Simulation summary

We ran SevenNet-0 (machine-learned potential) on ordered PbHf₀.₅Zr₀.₅O₃ (P4mm, no. 99) and found that its energy of mixing from PbHfO3 and PbZrO3 in the P4mm structure is 0.772 meV/atom.
When the (111) surface of fluorite-type SrCl2 (Fm-3m) (16.0 Å film) is calculated with PBE, the surface energy is 0.20 J/m².
We ran MACE-MPA-0 (machine-learned potential) on the Fe₂Ni (0001) surface (P3̄m1, no. 164) (thickness t = 9.7 Å) and found that its surface energy is 2.58 J/m².
When α-Ga₂O₃ (R3̄c, no. 167) is calculated with r2SCAN, the volume is 9.6 Å³ per atom. Measurements on Ga2O3 (C2/m) find a volume of 10.44 Å³/atom (273 K, diffraction).
When a neutral C vacancy (VC) (next to 4 Ta and 2 Zr) in ZrTaC₂ (P4/mmm, no. 123) (biaxial ε∥ = -1.6% on (001), 32 atoms/cell) is calculated with PBE (remark: doubtful), the density of states within about 0.4 eV of the Fermi level is 0.254 states/eV per atom.
We ran HSEsol on InAlPAs (Pmm2) and found that its calculated band gap is 1.18 eV.
We ran PBE on a neutral In vacancy (VIn) in InAs (periodic cell with 32 atoms) and found that its mean outward shift of the defect site's first shell of neighbours is -0.302 Å and its largest shift of a host atom is 0.302 Å.
When Mn at the Li position (MnLi) in LiH (R3̄m, no. 166) (biaxial ε∥ = -2.4% on (111), doping level 1/16) is calculated with PBE0 (remark: doubtful), the calculated widest gap near the Fermi level is 2.901 eV.
We ran LDA on the Ir₄Pt (110) surface (I4/m, no. 87) (thickness t = 8.6 Å) and found that its density of states within about 0.2 eV of the Fermi level is 1.181 states/eV per atom.
When a neutral Ga interstitial in In2GaAlO6 (P-6m2) (30-atom cell, from the pure elements) is calculated with PBEsol+D3(BJ) (remark: doubtful: it includes the strain energy of another functional's geometry), the formation energy is 3.57 eV.
When ZrSnGeSi₃N₈ (R3m, no. 160) is calculated with PET-MAD-S 1.6 (machine-learned potential), the bulk modulus is 232 GPa.
We ran rev-vdW-DF2 on the AlGa₂As₃ (112̄0) surface (P3m1, no. 156) (thickness t = 10.0 Å) and found that its ionization energy is 5.21 eV.
When the fcc Li (001) surface (thickness t = 8.6 Å) is calculated with r2SCAN, the density of states within about 0.2 eV of the Fermi level is 0.482 states/eV per atom.
We ran r²SCAN+rVV10 on the (010) surface of Hg2ZnTe3 (Imm2) (13.8 Å film) (remark: doubtful: it includes the strain energy of another functional's geometry) and found that its surface energy is 0.26 J/m².
When a sheet of 3R-NbS2 (R3m) (1 layer) is calculated with r²SCAN+rVV10, the work function is 6.23 eV.
We ran PET-OMAD-S+D3(BJ) (machine-learned potential) on Bi2InSb3Te9 (Cm) and found that its bulk modulus is 46 GPa.
When a neutral C self-interstitial (Cᵢ) in Zr₃C₂ (R3̄c, no. 167) (periodic cell with 30 atoms) is calculated with r²SCAN+rVV10+SOC, the density of states within about 0.4 eV of the Fermi level is 0.475 states/eV per atom.
When neutral Cu in an interstitial position (Cuᵢ) in GaAl₂PAs₂ (Cm, no. 8) (36-atom supercell, elemental reference states) is calculated with LDA (remark: doubtful: it includes the strain energy of another functional's geometry), the formation energy is 1.74 eV.
We ran PET-OMat-S (machine-learned potential) on Fe2Ni2AsP (R-3m) and found that its volume is 12.5 Å³ per atom.
When In at the Au position (InAu) in Au₂CuSn₃ (R3̄c, no. 167) (doped with 25% indium) is calculated with r²SCAN+SOC, the density of states within about 0.4 eV of the Fermi level is 0.365 states/eV per atom.
We ran PBE on O substituting for As in Al3NAs2 (I-4m2) (1 in 10) and found that its calculated widest gap near the Fermi level is 0.491 eV and its calculated gap between filled and empty levels is 0.000 eV.
We ran PBEsol on GeC₇ (P4̄3m, no. 215) (remark: doubtful: it includes the strain energy of another functional's geometry) and found that its energy of mixing from C and Ge in the Fd-3m structure is 717.7 meV/atom.
When the Nb₂RuPt (110) surface (P4/mmm, no. 123) (thickness t = 4.0 Å) is calculated with r2SCAN, the mean distance to the nearest neighbour is 2.618 Å, the distance between the film's outermost nuclei is 1.993 Å and the shortest distance between two atoms is 2.593 Å.
We ran PBE+D3(BJ) on the (10-10) surface of Ge3Sn (P-3m1) (3.6 Å film, hydrogen-capped) (remark: doubtful: it includes the strain energy of another functional's geometry) and found that its surface energy relative to the bulk and H2 molecules is 0.451 J/m².
When a free-standing 2D crystal of Hf₄PtS₈Te₂ is calculated with PBE, the ionization energy is 5.02 eV.
We ran HSE06@PBE on a neutral O vacancy (VO) (next to 2 Zr) in ordered Hf₀.₅Zr₀.₅O₂ (P4̄m2, no. 115) (biaxial ε∥ = +2.4% on (001), 24 atoms/cell) and found that its calculated widest gap near the Fermi level is 3.472 eV and its calculated gap between filled and empty levels is 1.994 eV.
We ran PBE on Al₂O₃ (R3m, no. 160) and found that its lattice constant a is 3.040 Å and its lattice constant c is 17.53 Å.
When the B2 ScAg (110) surface (thickness t = 7.3 Å) is calculated with PET-OMat-S (machine-learned potential), the surface energy is 1.03 J/m².
When the TaVN (100) surface (P4/nmm, no. 129) (thickness t = 6.1 Å) is calculated with PBE, the density of states within about 0.2 eV of the Fermi level is 0.964 states/eV per atom.
We ran LDA on the YCuAs₂ (100) surface (P4/nmm, no. 129) (thickness t = 7.7 Å) (remark: doubtful: it includes the strain energy of another functional's geometry) and found that its surface energy is 1.35 J/m².
We ran SCAN on LaYNb₂O₈ (P2, no. 3) and found that its hole mass (harmonic mean over directions) is 1.982 m_e.
When the (11-20) surface of Si3GeSn2 (P3m1) (6.2 Å film, hydrogen-capped) is calculated with PBEsol, the distance between the film's outermost nuclei other than H is 4.255 Å and the shortest distance between two atoms other than H is 2.341 Å.